DFT results

1. γ-CuTi-type ZrAg: HSE06+D3 volume per atom 19.0 A^3/atom [experimental value: volume 19.85 Å³/atom (diffraction)]
2. hexagonal TbInO3 in P63cm, #185: revTPSS volume per atom 14.2 A^3/atom [experimental value: volume 14.14 Å³/atom (273 K, diffraction)]
3. trigonal EuZn2P2 in P-3m1, #164: HSE06+D3 volume per atom 19.2 A^3/atom
4. cubic Na2MoO4: revPBE+D3 volume per atom 13.5 A^3/atom [experimental value: volume 13.50 Å³/atom (298 K, diffraction)]
5. triclinic Tl4Nb2S11 in P-1, #2: RPBE (remark: it relaxed far from the starting structure) volume per atom 34.9 A^3/atom [experimental value: volume 25.44 Å³/atom (diffraction)]
6. L12 ErPt3: r²SCAN0 volume per atom 16.5 A^3/atom [experimental value: volume 16.63 Å³/atom (diffraction)]
7. tetragonal Cu4O3 in I41/amd, #141: optB88-vdW volume per atom 12.2 A^3/atom [experimental value: volume 12.09 Å³/atom (diffraction)]
8. monoclinic LiN3 in C2/m, #12: PBE+D3 volume per atom 10.8 A^3/atom
9. A15 Mo3Si in Pm-3n, #223: AM05 volume per atom 14.3 A^3/atom [experimental value: volume 14.61 Å³/atom (diffraction)]
10. pyrite-type ZnS2: DFT-PBEsol volume per atom 17.0 A^3/atom
11. monoclinic K2EuGeSe5 in P21/c, #14: DFT-PBEsol volume per atom 28.2 A^3/atom [experimental value: volume 29.22 Å³/atom (167 K, diffraction)]
12. monoclinic NaBa2Cu3S5 in C2/m, #12: vdW-DF2 volume per atom 23.6 A^3/atom [experimental value: volume 21.35 Å³/atom (293 K, diffraction)]
13. monoclinic NbPt3 in P21/m, #11: DFT-HSE06 volume per atom 15.5 A^3/atom [experimental value: volume 15.35 Å³/atom (diffraction)]
14. tetragonal Ba2ZrS4 in I4/mmm, #139: optB88-vdW volume per atom 27.9 A^3/atom
15. tetragonal ZrSiS in P4/nmm, #129: DFT (LDA) volume per atom 16.3 A^3/atom [experimental value: volume 16.95 Å³/atom (diffraction)]
16. cubic Cd4As2I3 in Pa-3, #205: r²SCANh volume per atom 31.4 A^3/atom [experimental value: volume 30.46 Å³/atom (diffraction)]
17. Bi2MoO6 in P21/c: DFT (LDA) volume per atom 14.2 A^3/atom [experimental value: Bi2MoO6 (Pca21): volume 13.62 Å³/atom (diffraction)]
18. rhombohedral AgTaO3 in R3c, #161: HSE06+D3 volume per atom 11.9 A^3/atom [experimental value: volume 12.10 Å³/atom (diffraction)]
19. cubic LiZnN in F-43m, #216: r²SCANh volume per atom 9.5 A^3/atom [experimental value: volume 9.67 Å³/atom (diffraction)]
20. orthorhombic LiMnPO4 in Pnma, #62: r²SCAN+D3 (remark: D3 may have made this false) volume per atom 10.6 A^3/atom [experimental value: volume 10.81 Å³/atom (diffraction)]
21. tetragonal AuI in P42/ncm, #138: revTPSS volume per atom 33.3 A^3/atom [experimental value: volume 32.48 Å³/atom (diffraction)]
22. calcite-type FeCO3: optB86b-vdW volume per atom 9.6 A^3/atom [experimental value: volume 9.75 Å³/atom (diffraction)]
23. Cs2HgSn3Se8 in P212121: PBE0 volume per atom 37.0 A^3/atom [experimental value: volume 33.20 Å³/atom (293 K, diffraction)]
24. cubic IrSb3 in Im-3, #204: optB88-vdW volume per atom 26.1 A^3/atom [experimental value: volume 24.76 Å³/atom (diffraction)]